Computed values

Hf2SnGeO8 (space group Cmm2, No. 35)
functional: PET-OMat-S (machine-learned potential)
volume: 11.9 Å3/atom

Zr3N2 (space group R3m, No. 160)
functional: r2SCAN+rVV10
volume: 14.5 Å3/atom

LaAl2Si2 (space group P-3m1, No. 164), +2% biaxial strain parallel to (0001)
functional: r2SCAN
volume: 22.3 Å3/atom

TiSi3O8 (space group C2/m, No. 12)
functional: LAK
volume: 8.5 Å3/atom

Au3Ag (space group Pmm2)
functional: MACE-MPA-0 (machine-learned potential)
volume: 18.0 Å3/atom

TiV5W2 (space group I4/mmm)
functional: rMS-RPBEl
volume: 14.4 Å3/atom

SO3 (space group P21/c)
functional: r2SCAN+rVV10
volume: 12.7 Å3/atom
experiment: volume = 13.78 Å³/atom (diffraction)

Na2PtS2 (space group Immm)
functional: r2SCAN+SOC
volume: 19.9 Å3/atom

rock-salt SnSe (space group Fm-3m)
functional: r2SCANh
remark: doubtful: the cell's symmetry or starting geometry may have kept it from a lower structure
volume: 27.0 Å3/atom
experiment: volume = 27.27 Å³/atom (diffraction)

SrHfV2O8 (space group C2/m, No. 12), +1.5% uniaxial strain parallel to [001]
functional: r2SCAN
volume: 15.4 Å3/atom

RuNiCu (space group P4mm, No. 99)
functional: PBEsol
volume: 11.8 Å3/atom

HfNbInC (space group P-3m1, No. 164)
functional: SevenNet-l3i5 (machine-learned potential)
volume: 17.0 Å3/atom

InGa3As4 (space group Pm, No. 6)
functional: r2SCAN+SOC
volume: 24.1 Å3/atom

TaTiSi4 (space group F222, No. 22)
functional: r2SCAN
volume: 14.2 Å3/atom

Ba3MgO (space group Pm-3m, No. 221)
functional: vdW-DF
volume: 35.7 Å3/atom

KInO2 (space group P63/mmc)
functional: N12
volume: 14.3 Å3/atom

MgLa3N (space group Pm-3m)
functional: TPSS
volume: 27.4 Å3/atom

Ba3Hf2PbO9 (space group P-3m1)
functional: PBEsol
volume: 14.7 Å3/atom

PbBe7S5Se3 (space group P3m1, No. 156)
functional: GAM
volume: 18.0 Å3/atom

AlPt2Si2 (space group C2/m, No. 12)
functional: HSE12
volume: 15.9 Å3/atom

KNaMg2Ge4O10F2 (space group C2/m, No. 12)
functional: r2SCAN
volume: 13.4 Å3/atom

Hf4N3O (space group Cmmm, No. 65)
functional: LDA
volume: 11.1 Å3/atom

SrCa5As3At3 (space group Cm, No. 8), pressure: 6 GPa
functional: PET-MAD-S 1.6+D3(BJ) (machine-learned potential)
volume: 28.2 Å3/atom

LiHfPdGa (space group F-43m, No. 216)
functional: WC
volume: 15.2 Å3/atom